| formula | space group | system | method | remark | result | measured |
|---|---|---|---|---|---|---|
| CdSn2Se3 | P-3m1 | - | DFT-PBE | doubtful: the gap is so narrow that the bands may be crossed or inverted | calculated direct band gap 0.134 eV | - |
| Pd2Si | Fm-3m | - | BLYP | - | lowest optical phonon frequency at Γ (imaginary shown as negative) 154.6 cm^-1 | - |
| perovskite ZnKF3 | - | +1% axial strain in the [001] direction | DFT-PBE | doubtful | hole effective mass (harmonic mean over directions) 1.121 m_0 | - |
| SnSi2Ge3 | Imm2 | +0.5% axial strain in the [001] direction | DFT-r2SCAN | without LO-TO splitting | ω_max(Γ) 404 cm^-1 | - |
| Cu2Ga2SSe3 | C2 | - | DFT (LDA) | doubtful: the gap is so narrow that the bands may be inverted | hole effective mass (harmonic mean over directions) 0.128 m_0 | - |
| zinc-blende SnC | F-43m | - | DFT-PBEsol | - | atomic volume 15.9 Å3/atom | - |
| ordered Na0.5Li2.5P | P3m1 | - | DFT (LDA) | without LO-TO splitting | ω_max(Γ) 480 cm^-1 | - |
| B1 LiH | - | - | DFT-r2SCAN | - | isotropic shear modulus μ (Hill approximation) 47.38 GPa; VRH Young's modulus 101.3 GPa; C11 90.25 GPa; C12 13.56 GPa; C44 54.57 GPa | shear modulus 35.9 GPa (polycrystal, 298 K, 6Li isotope, ultrasound), Young's modulus 76 GPa (polycrystal, 298 K, 7Li isotope, ultrasound), C11 66.33 GPa (single crystal, 298 K, natural Li isotopes, adiabatic), C12 14.93 GPa (single crystal, 298 K, 7Li isotope, adiabatic), C44 46.37 GPa (single crystal, 298 K, 7Li isotope, adiabatic) |
| Ti3SrBa2O9 | Cmmm | +2.4% strain along [100], no Poisson relaxation | DFT-r2SCAN | - | electron effective mass 0.64 m_0 | - |
| ordered W0.5Mo0.5Se1.5Te0.5 | P3m1 | -2.25% strain along [11-20], no Poisson relaxation | GLLB-SC | doubtful | hole effective mass (harmonic mean over directions) 1.362 m_0 | - |
| GeSi7 | P-4m2 | - | PET-OMat-S (machine-learned potential) | - | atomic volume 20.8 Å3/atom | - |
| Cs2In2Br3F3 | R3m | +3.6% biaxial strain in the (0001) plane | DFT-PBE | - | electron effective mass 0.70 m_0 | - |
| ordered TiSi0.625Ge0.375 | Pm | +1% axial strain in the [010] direction | MACE-MPA-0 (machine-learned potential) | - | atomic volume 15.4 Å3/atom | - |
| Hf2PbCaO6 | Amm2 | - | MACE-MPA-0 (machine-learned potential) | without LO-TO splitting | ω_max(Γ) 748 cm^-1 | - |
| Cd6SeS2Te3 | P31m | - | DFT-PBEsol | - | cell parameter a 7.585 angstrom; unit-cell edge length c 7.180 angstrom; crystallographic density D_x 5.572 g/cm^3; average nearest-neighbour interatomic distance 2.614 angstrom | - |
| GeS | - | 2D sheet, ε_yy = +1.6%, other strain components zero, y in-plane and ⊥ shortest lattice vector | DFT-PBEsol | - | average nearest-neighbour interatomic distance 2.376 angstrom; vertical distance between the top and bottom atoms 2.423 angstrom; shortest center-to-vertex distance in the Ge coordination polyhedron 2.376 angstrom; longest Ge–neighbour distance in the first coordination sphere 2.506 angstrom | - |
| Co3Cu3Al2 | R-3m | - | PET-OMat-S (machine-learned potential) | - | C11 266.1 GPa; C12 103.6 GPa; C13 73.53 GPa; C33 317.2 GPa; C44 36.54 GPa | - |
| VTiHf2N4 | P2/m | - | SCAN | - | magnetic moment 0.21 μB/atom | - |
| La2ZnSnO6 | R-3 | - | DFT-PBE | - | cell parameter a 5.808 angstrom; unit-cell edge length c 13.84 angstrom; crystallographic density D_x 6.874 g/cm^3; average nearest-neighbour interatomic distance 2.144 angstrom | - |
| wurtzite InN | P63mc | - | DFT (LDA) | without LO-TO splitting | ω_max(Γ) 582 cm^-1 | InN (F-43m): highest zone-centre phonon 457 cm⁻¹ (film, Raman scattering) |
| LuYSi2O7 | C2 | +2% axial strain in the [001] direction | DFT-PBEsol | - | electron effective mass 0.47 m_0 | - |
| Pb2TiSnO6 | P4mm | - | MACE-MPA-0 (machine-learned potential) | - | formation enthalpy -1.99 eV atom⁻¹ | - |
| Mo5S4Se6 | P-3m1 | - | rev-vdW-DF2 | - | calculated energy gap 0.00 eV | - |
| W6LiSe8 | R-3 | - | vdW-DF-cx | - | atomic volume 20.3 Å3/atom | - |
| MoC | P63mc | - | DFT-r2SCAN | - | atomic volume 11.9 Å3/atom | - |
| GePtF6 | R-3m | - | DFT-PBEsol | doubtful | atomic volume 16.5 Å3/atom | - |
| GaBAsP | R3m | - | r2SCAN+rVV10 | - | calculated direct band gap 1.464 eV | - |
| B2AsSb | P3m1 | - | GW (G0W0 from PBE) | - | calculated direct band gap 1.677 eV | - |
| ordered Si0.5Ge0.5 | P3m1 | - | PET-OMat-S (machine-learned potential) | - | atomic volume 22.0 Å3/atom | - |
| Ba2ZrTiO6 | Fm-3m | -1.5% uniaxial strain along [111] | DFT-r2SCAN | doubtful: the result may have an error that comes from the set-up or the analysis | electron effective mass 0.65 m_0 | - |
| Pb2ScNbO6 | Pmm2 | - | DFT-PBE | doubtful | electron effective mass 0.81 m_0 | - |
| CuPt-ordered In2PAs | R3m | - | PW91 | - | atomic volume 27.8 Å3/atom | - |